- monoclinic Hf₂N₂AtBr [C2/c]: HSE06+D3(BJ) theoretical band gap 2.88 eV
- rhombohedral CaLaTeSe [R3m]: PET-OMat-S (machine-learned potential) formation energy per atom -1.77 eV per atom
- CrGeS2 [R-3m], on the lattice of CrSnS2: DFT-LDA net magnetization 0.69 μB/atom
- hexagonal yttrium copper phosphide (YCuP) [P-62m]: PET-OMat-S (machine-learned potential) (remark: without LO-TO splitting) maximum zone-center phonon frequency (no LO-TO splitting) 326 cm⁻¹
- trigonal silver aluminum diselenide [P3m1], -0.75% uniaxial strain parallel to [1-100]: r2SCAN meta-GGA atomic volume 21.3 Å³/atom [lab value: unstrained AgAlSe2 (I-42d): volume = 23.83 Å³/atom (diffraction)]
- monoclinic Y₄PAsBiSb [P2/m]: MACE-MPA-0 (machine-learned potential) formation energy per atom -1.29 eV per atom
- triclinic Sn₃As₂SeS₅ [P1]: DFT (PBEsol) highest phonon frequency at q = 0 for the cell used in the calculation 344.6 cm⁻¹, mixing enthalpy with respect to P-3 Sn₃As₂S₆ and P-3 Sn₃As₂Se₆ 0.369 meV per atom
- hexagonal niobium hafnium sulfide (NbHfS₄) [P-6m2]: MS-B86bl (remark: doubtful: it includes the strain energy of another functional's geometry) formation energy per atom -1.11 eV per atom
- HfZrMoPt [P4mm]: SevenNet-0 (machine-learned potential) isotropic shear modulus μ (Hill approximation) 18.24 GPa, polycrystalline Young's modulus (Hill) 52.89 GPa, elastic stiffness coefficient c11 205.4 GPa, elastic stiffness coefficient c12 167.8 GPa, elastic stiffness coefficient c13 166.2 GPa, elastic stiffness coefficient c33 180.5 GPa
- Ni2B [I4/mcm], at 6 GPa: HSE06 hybrid DFT lowest q = 0 optical phonon frequency ν_opt (minus sign if imaginary) 149.8 cm⁻¹
- trigonal intermetallic Cu₂Pt₃ [P-3m1]: rMS-RPBEl (remark: doubtful: it includes the strain energy of another functional's geometry) formation energy per atom 0.16 eV per atom
- YAgOS [R-3m]: MACE-MPA-0 (machine-learned potential) (remark: without LO-TO splitting) maximum zone-center phonon frequency (no LO-TO splitting) 462 cm⁻¹
- tetragonal copper gallium aluminum telluride (CuGa₄AlTe₈) [P-42m]: DFT-LDA (remark: without LO-TO splitting) maximum zone-center phonon frequency (no LO-TO splitting) 318 cm⁻¹
- rhombohedral CdZnSSe [R3m]: r²SCAN+SOC atomic volume 24.0 Å³/atom
- trigonal aluminum tin selenide (AlSnSe₃) [P-31m], lattice parameters set to InSnSe₃ values: HSE06+D3(BJ) theoretical min. direct gap 1.363 eV
- monoclinic Lu₂Sc₂N₂O₃ [Cm]: HSE06 hybrid DFT theoretical band gap 3.10 eV